Computed values

crystal, space group, case, functional, remark, result, expt.
Ru2Ir2BeSi2, Pnma, -, DFT-r2SCAN, -, G-modulus 123 GPa; tensile modulus 321 GPa, -
tetragonal BaMgSnBi, "P4/nmm, tetragonal", -, r2SCAN+rVV10, -, V/N 33.5 Å3/atom, -
(310) tetragonal GaSn₉ surface, "I4̄, tetragonal", -, DFT-r2SCAN, -, surface energy σ 0.67 J/m^2, -
ZnSbAs, P41212, -, DFT-r2SCAN, -, V/N 27.2 Å3/atom, -
hexagonal CsBaSb, "P6̄2m, hexagonal", -, DFT-r2SCAN, -, compression modulus 18 GPa, -
rhombohedral PdGaO₂, "R3̄m, rhombohedral", -, DFT-r2SCAN, -, lowest principal value of ρe-ph at 300 K from the r2SCAN functional 4.04 μΩ·cm; maximum-to-minimum directional resistivity ratio from the r²SCAN functional 19.43; Ziman resistivity ρe-ph at T = 77 K (r²SCAN) 0.93 μΩ·cm; temperature coefficient of the phonon-limited resistivity at 300 K in r2SCAN 0.394 % per K; Drude relaxation time at 300 K (r2SCAN) 54.8 fs; plasma energy ħω_p (r2SCAN) 3.89 eV, -
monoclinic Ni₂OsIr₂, "C2/m, monoclinic", -, DFT-r2SCAN, -, compression modulus 329 GPa, -
orthorhombic ScZrSb₂, "Pmma, orthorhombic", spin-orbit: if heavy, "the Boltzmann equation for a metal (on r2SCAN's electron-phonon coupling, with PBEsol's spin-orbit correction)", -, "phonon-limited electrical resistivity at 300 K (r2SCAN, including any spin-orbit correction) 29.33 μΩ·cm; smallest principal value of the phonon-limited resistivity tensor at 300 K 20.39 μΩ·cm; ratio of the largest to the smallest principal resistivity 1.98; electronic mean free path ℓ at T = 300 K from r²SCAN, with any spin–orbit coupling correction included 8.4 nm; electron transport relaxation time τtr at 300 K (Drude model, r2SCAN, incl. any SOC correction) 16.5 fs; electrical resistivity of a square nanowire 8 nm wide at 300 K (r2SCAN, with any SOC correction) 35.2 μΩ·cm", -
monoclinic Ca₂VO₄, "P2₁/c, monoclinic", -, r2SCAN+U, -, calculated bandgap 0.92 eV, -
rhombohedral Sm₆OsO₁₂, "R3̄, rhombohedral", -, DFT-r2SCAN, 4f levels left out, calculated bandgap 0.29 eV, -
Ti₂ZnN MAX phase, -, -, DFT-r2SCAN, -, compression modulus 153 GPa, -
marcasite-type ruthenium diantimonide, "Pnnm, orthorhombic", -, r2SCAN's bands fitted to HSE06's (with spin-orbit coupling), -, "band-gap energy of the bands employed, from HSE06 with spin-orbit coupling (SOC) 0.51 eV", -
tetragonal Zr₅ReOs₄, "P4/m, tetragonal", -, DFT-r2SCAN, -, calculated bandgap 0.00 eV, -
orthorhombic ErReO₅, "C222₁, orthorhombic", -, PBE0, -, ε(0) 7.5, -
tetragonal TaNi₂B₂, "I4/mmm, tetragonal", -, DFT-r2SCAN, -, compression modulus 298 GPa, -
NaTl-type LiZn, Fd-3m, -, DFT-r2SCAN, -, V/N 14.2 Å3/atom, volume 15.14 Å³/atom (diffraction)